Computed values

MS1 predicts that NaLi2BiBr6 (space group R-3) has an average volume per atom of 30 Å³ per atom.
DFT (PBEsol) gives Ag2BiGaS4 (space group I-4) (keeping the Ag2BiGaSe4 lattice) (remark: without LO-TO splitting) a maximum zone-center phonon frequency (no LO-TO splitting) of 272 1/cm.
MACE-MPA-0 (machine-learned potential) predicts that thortveitite-type In2Ge2O7 (space group C2/m) has an E_form of -1.8 eV atom⁻¹.
AM05 predicts that Au5Cu4 (space group I4/mmm) (remark: doubtful: it includes the strain energy of another functional's geometry) has an E_form of 0.0 eV atom⁻¹.
r2SCAN+D3(BJ) gives BTe (space group P-3m1) a lowest optical phonon frequency at Γ (imaginary shown as negative) of 95.28 1/cm.
evGW0@PBEsol predicts that SrPbN2 (space group I-42d) has a computed minimum direct band gap of 0.933 eV.
r2SCAN meta-GGA predicts that Ir5Ru (space group P4/mmm) has an average volume per atom of 14 Å³ per atom.
PET-OMat-S (machine-learned potential) gives InGa3As2Sb2 (space group R3m) (biaxial ε∥ = -1.5%, (11-20) plane) (remark: without LO-TO splitting) a maximum zone-center phonon frequency (no LO-TO splitting) of 248 1/cm.
HSE06 hybrid DFT gives cubic Hf3N4 (space group I-43d) a lattice parameter along the a axis of 6.695 Å, a crystal density of 13.09 g/cm^3, a mean nearest-neighbour (NN) spacing of 2.198 Å, a smallest first-neighbour distance of hafnium of 2.198 Å and a distance from hafnium to the furthest atom in its first coordination sphere of 2.447 Å. As measured, it has a = 6.701 Å (powder X-ray diffraction) and a density of 13.06 g/cm³ (cubic (c-Hf3N4)).
DFT-LDA gives RbPbIrH6 (space group P3m1) an E_form of -0.3 eV atom⁻¹.
DFT-LDA gives HfZrIn (space group P4/nmm) a computed VBM–CBM gap of 0.0 eV.
HISS predicts that CV2 (space group P-3m1) (-1.2% uniaxial strain along [11-20]) (remark: doubtful) has a ⟨vF⟩ of 3.562 10⁵ m/s.
SCAN+rVV10 gives La3Te2S (space group P-3m1) a computed VBM–CBM gap of 0.0 eV.
rVV10 predicts that ordered HfS1.25Te0.75 (space group Pm) (remark: without LO-TO splitting) has a maximum zone-center phonon frequency (no LO-TO splitting) of 300 1/cm.
HSE06 hybrid DFT predicts that BaRhGe3 (space group Fmm2) has an average volume per atom of 21 Å³ per atom.
PET-OMAD-S (machine-learned potential) predicts that In2Ga2P3As (space group P-4m2) has an E_form of -0.3 eV atom⁻¹.
DFT (PBEsol) gives ordered Sn0.9Si0.1 (space group R3m) an average volume per atom of 33 Å³ per atom.
PET-MAD-S 1.6 (machine-learned potential) gives Ga3Al4P6Bi (space group R3m) an average volume per atom of 22 Å³ per atom.
LAK gives HfZrPtTe6 (space group Cm) (remark: doubtful: it includes the strain energy of another functional's geometry) an E_form of -0.7 eV atom⁻¹.
HSE06 hybrid DFT predicts that KScS2 (space group P-3m1) has an elastic Debye temperature θD of 397.0 K.
HSE06 hybrid DFT gives In3GaAlP5 (space group R3m) a computed VBM–CBM gap of 1.6 eV.
DFT (PBEsol) gives ordered Sn0.3Ge0.1Si0.6 (space group R3m) an elastic constant C44 of 37.56 GPa, a ν (Hill average) of 0.262, an empirically predicted hardness HV of 5.736 GPa, a longitudinal sound velocity vl (polycrystalline) of 5.370 km s⁻¹, a transverse sound velocity vt of the polycrystalline aggregate of 3.051 km s⁻¹ and an elastic Debye temperature θD of 348.6 K.
HSE06+D3(BJ) predicts that I3BrCl4 (space group Pm) has a hole eff. mass (directional harmonic avg.) of 1.739 m0, a shear modulus (VRH average) of 4.23 GPa, a Hill-averaged Young's modulus of 10.94 GPa, a frequency of the highest optical mode at Γ in the computed cell of 384.5 1/cm, an energy of mixing ΔE_mix (reference states: ICl and BrCl, both in space group Cm) of 13.46 meV/atom and a ν (Hill average) of 0.292.
DFT (PBEsol) predicts that cubic BaZrO3 (+4.5% shear deformation between [110] and [001]) has a computed minimum direct band gap of 3.100 eV. Measurements on unstrained BaZrO3 (cubic perovskite, Pm-3m) find a smallest direct gap of 4.89 eV (UV-visible transmittance).
HISS+SOC gives Hg3In3As2PSe3 (space group Cm) (biaxial ε∥ = +4.5%, (010) plane) a computed VBM–CBM gap of 0.2 eV.
r2SCAN meta-GGA gives CaY2SnO6 (space group R3) a computed minimum direct band gap of 4.481 eV.
DFT (PBEsol) predicts that Pb2MgSnSe4 (space group P2/m) (remark: without LO-TO splitting) has a maximum zone-center phonon frequency (no LO-TO splitting) of 183 1/cm.
rMS-RPBEl gives Zr6Ga2P (space group P-62m) an average volume per atom of 20 Å³ per atom.
DFT (PBEsol) predicts that In3P2As (space group I-4m2) (remark: doubtful: the gap is so narrow that the bands may be inverted) has a hole eff. mass (directional harmonic avg.) of 0.049 m0.
r2SCAN+D4 gives Mg2CdZnS4 (space group P-4m2) an average volume per atom of 22 Å³ per atom.
PET-OMat-S (machine-learned potential) predicts that ZnN (space group F-43m) has an E_form of 0.6 eV atom⁻¹.
r2SCAN+D4 predicts that B2NP (space group P-4m2) (+1% uniaxial strain along [001]) has an E_strained − E_unstrained of 1.229 meV/atom and a σ (uniaxial, tension positive) of 4.831 GPa.